According to r2SCAN+rVV10, monoclinic CsIn3Te5 in Cm has a net moment of 0.00 μB/atom.

As measured, SnS2 (berndtite (beta), P-3m1) has a density of 4.46 g/cm³. At the PBE level, trigonal tin disulfide in P-3m1 shows a density of 3.66 g/cm³, an energy above competing phases of -44 meV/atom and a cohesive energy of 3.48 eV/atom.

According to r2SCAN, cubic Mn2NbSn in F-43m has a largest atomic moment of 3.86 μB, a magnetisation of 0.93 T and a size of the spin polarisation at Fermi level of 51 %.

At the r2SCAN level, orthorhombic HfZrIr in Pnma shows a net moment of 0.00 μB/atom.

According to r2SCAN, triclinic Cs5KO2F2 in P1 has a volume of 30.1 Å³/atom.

According to PBE, tetragonal Cs2Si2S5 in I-42m has a volume of 33.3 Å³/atom.

Experimentally, LiReO4 (P-1) has a volume of 14.47 Å³/atom (diffraction). At the PBE level, monoclinic lithium perrhenate in Cm shows a volume of 27.7 Å³/atom.

According to HSE06, cubic titanium difluoride in Fm-3m has a largest atomic moment of 1.48 μB, a magnetisation of 0.00 T and a lead of parallel spins over the best other order of -6 meV per magnetic atom.

According to r2SCAN+rVV10, trigonal Ba2SnCl6 in P31m has a density of 4.07 g/cm³, an energy above competing phases of 9 meV/atom and a cohesive energy of 4.17 eV/atom.

According to r2SCAN, tetragonal RhCdH in P4/mmm has a bulk modulus of 133 GPa.

According to r2SCAN+rVV10, monoclinic Rb5Sb4 in C2/m has a net moment of 0.00 μB/atom.

At the PBE level, monoclinic Li5MnO3 in P21/m shows a volume of 9.3 Å³/atom.